Calculated properties

Crystal & Symmetry & System & Functional & Remark & Result & experimental value \\
\hline
Ge$_2$S$_3$Se & P3m1 & - & PET-OMAD-S (machine-learned potential) & doubtful: it includes the strain energy of another functional's geometry & energy of formation -0.2 eV/atom & - \\
Al2TeSe & P-6m2 & - & hybrid DFT (HSE06) & - & theoretical band gap 1.4 eV & - \\
1T-stannic selenide & P-3m1 & +0.5% uniaxial deformation along [11-20] & MACE-MPA-0+D3(BJ) (machine-learned potential) & - & energy relative to the unstrained cell 0.154 meV/atom; uniaxial stress, positive in tension 0.382 GPa & - \\
AlBN2 & P-4m2 & +3.6% shear strain between [100] and [001] & hybrid DFT (HSE06) & - & theoretical smallest direct gap 4.374 eV & - \\
MgYGaO$_4$ & I4mm & - & MACE-MPA-0+D3(BJ) (machine-learned potential) & without LO-TO splitting & top optical phonon 758 cm-1 & - \\
cubic BaTiO3 & Pm-3m & -0.8% biaxial strain in the (001) plane & hybrid DFT (HSE06) & - & theoretical band gap 3.1 eV & unstrained BaTiO3 (Pm-3m): band gap = 3.41 eV (thermal gap from high-temperature equilibrium conductivity (above 600 C), conductivity minimum vs PO2) \\
HfTi$_3$Si$_3$Ge & Pm & (010)-plane biaxial strain: +1.6% & DFT (LDA) & - & density of states within about 0.2 eV of the Fermi level 0.328 states/eV per atom & - \\
Ta$_2$Nb$_4$C$_3$N$_3$ & P3m1 & - & DFT (PBE) & - & lattice constant a 3.036 Å; lattice constant c 16.44 Å; density 10.27 g/cm³; mean distance to the nearest neighbour 2.204 Å & - \\
SrAl$_2$ZrO$_6$ & P4/mmm & - & SCAN & - & elastic constant C13 120.1 GPa; elastic constant C33 403.5 GPa; elastic constant C44 163.1 GPa; Poisson's ratio (Hill average) 0.218; longitudinal speed of sound in a polycrystal 8.791 km/s; transverse speed of sound in a polycrystal 5.280 km/s & - \\
ZrTe$_2$ (zirconium(IV) telluride) & P-3m1 & (0001)-plane biaxial strain: +2% & r2SCAN+rVV10 & - & density of states within about 0.2 eV of the Fermi level 0.245 states/eV per atom; mean Fermi velocity 4.642 10⁵ m/s & - \\
TlRbNiF$_4$ & I4mm & - & DFT (PBEsol) & doubtful & mean electron mass 1.56 m_e & - \\
HfNb$_2$MoN$_4$ & Cm & - & DFT (PBE) & - & density of states within about 0.2 eV of the Fermi level 0.326 states/eV per atom & - \\
NbP (niobium monophosphide) & I4$_1$md & (001)-plane biaxial strain: -1% & DFT (PBEsol) & - & lowest optical phonon at the zone centre (negative if imaginary) 186.7 cm⁻¹ & - \\
Sn$_3$GeSi$_2$ & Imm2 & - & DFT (PBE) & - & energy of formation 0.1 eV/atom & - \\
NaAsNBr & R3m & - & PET-MAD-S 1.6 (machine-learned potential) & - & elastic constant C11 -230.8 GPa; elastic constant C12 388.7 GPa; elastic constant C13 32.41 GPa; elastic constant C33 101.9 GPa; elastic constant C44 33.05 GPa & - \\
MnFePdNi & P3m1 & - & MACE-MPA-0 (machine-learned potential) & without LO-TO splitting & top optical phonon 243 cm-1 & - \\
TlCl & Pm-3m & - & DFT (r2SCAN) & - & volume 28 Å³/atom & volume = 29.68 Å³/atom (diffraction) \\
Zn$_2$SeTe & P3m1 & external pressure of 2 GPa & DFT (PBEsol) & - & lattice constant a 4.087 Å; lattice constant c 6.729 Å; density 5.753 g/cm³; mean distance to the nearest neighbour 2.465 Å; shortest distance from Zn to its first shell of neighbours 2.417 Å; longest distance from Zn to its first shell of neighbours 2.601 Å & - \\
Si$_2$N$_2$O (disilicon dinitride oxide) & Cmc2$_1$ & (001)-plane biaxial strain: -1.2% & HSE06@PBE & - & theoretical band gap 6.7 eV & - \\
La2MoSbTe2 & P-4m2 & - & DFT (PBE) & - & lattice constant a 4.157 Å; lattice constant c 10.21 Å; density 7.064 g/cm³; mean distance to the nearest neighbour 3.099 Å & - \\
Ge$_5$SiC$_2$ & R3m & (0001)-plane biaxial strain: +2% & DFT (r2SCAN) & - & density of states within about 0.2 eV of the Fermi level 0.065 states/eV per atom & - \\
PtNiSi$_2$ & Pmn2$_1$ & - & DFT (LDA) & - & volume 13 Å³/atom & - \\
WMoAgAl$_5$ & P4/mmm & - & DFT (PBEsol) & - & density of states within about 0.2 eV of the Fermi level 0.189 states/eV per atom & - \\
AlTaO$_4$ (aluminum orthotantalate) & I4$_1$md & - & DFT (PBEsol) & without LO-TO splitting & top optical phonon 874 cm-1 & - \\
MoReS$_2$Se$_2$ & - & two-dimensional crystal, +4.5% in-plane uniaxial strain perpendicular to the shortest lattice vector & rSCAN & doubtful & work function 5.1 eV & - \\
SnMoS$_4$ & P-6m2 & (0001)-plane biaxial strain: -1% & PBE+D3(BJ) & - & lattice constant a 3.333 Å; lattice constant c 11.92 Å; density 4.963 g/cm³; mean distance to the nearest neighbour 2.490 Å; shortest distance from Mo to its first shell of neighbours 2.445 Å; longest distance from Mo to its first shell of neighbours 2.445 Å & - \\
SiSn & P3m1 & -0.5% biaxial strain in the (0001) plane & DFT (PBE) & - & energy relative to the unstrained cell 0.602 meV/atom; mean in-plane stress, positive in tension -0.691 GPa & - \\
SiO$_2$ (silicon(IV) oxide) & P6$_4$22 & - & Vashishta (force field) & without LO-TO splitting & top optical phonon 592 cm-1 & SiO2 (rutile (stishovite), P42/mnm): highest zone-centre phonon = 967 cm⁻¹ (Raman scattering) \\
MoZrTi$_2$Si$_4$ & Pmmm & lattice parameters set to HfZrTi$_2$Si$_4$ values & DFT (PBEsol) & - & density of states within about 0.2 eV of the Fermi level 0.597 states/eV per atom & - \\
MgAg$_2$ & Immm & uniaxially strained by -2.25% along [001], zero transverse strain & EAM (force field) & doubtful: it relaxed to a cell whose proportions differ from the given one's by over 8% & energy relative to the unstrained cell 2.781 meV/atom; uniaxial stress, positive in tension -2.235 GPa & - \\
cubic indium mononitride & - & (001)-plane biaxial strain: -1.5% & PET-OMAD-S+D3(BJ) (machine-learned potential) & without LO-TO splitting & top optical phonon 488 cm-1 & InN (F-43m): highest zone-centre phonon = 457 cm⁻¹ (film, Raman scattering) \\
Sc$_2$AlBiO$_6$ & R3 & R3-ordered, unlike-pair fraction 100% & DFT (PBE) & - & theoretical band gap 2.6 eV & - \\